Q: What does SCAN give for Re2AlGaSi2 (space group No. 11) (2 + 2 superlattice) (remark: doubtful: it includes the strain energy of another functional's geometry)?
A: The formation energy per atom is -0.43 eV atom⁻¹.

Task: estimate the DFT-PBEsol result for Cu4Ge2Se3S3 (space group No. 25) (1 + 1 superlattice).
Answer: formation energy per atom -0.29 eV atom⁻¹

Q: What does r²SCAN+rVV10 give for Sr3Pb3N2Bi2 (space group No. 187) (1 + 1 superlattice)?
A: The formation energy per atom is -0.50 eV atom⁻¹.

Q: What does DFT-HSE06 give for Mo4IrRhCo2 (space group No. 123) (1 + 1 superlattice)?
A: The formation energy per atom is 0.09 eV atom⁻¹.

Q: What does SCAN give for BaLu2O2 (space group No. 139) (remark: doubtful: it includes the strain energy of another functional's geometry)?
A: The formation energy per atom is -2.49 eV atom⁻¹.

Q: What does DFT-r2SCAN give for V6GaIr (space group No. 200) (1 + 1 superlattice)?
A: The formation energy per atom is -0.41 eV atom⁻¹.

Q: What does SevenNet-l3i5 (machine-learned potential) give for BaGe2 (space group P-3m1)?
A: The formation energy per atom is -0.53 eV atom⁻¹.

As measured, GeS2 (P21/c) has a formation enthalpy of -125 kJ/mol, or -0.431 eV per atom (at 298 K, by fluorine bomb calorimetry).
Q: What does rVV10 give for 1T-GeS2 (space group P-3m1)?
A: The formation energy per atom is -0.30 eV atom⁻¹.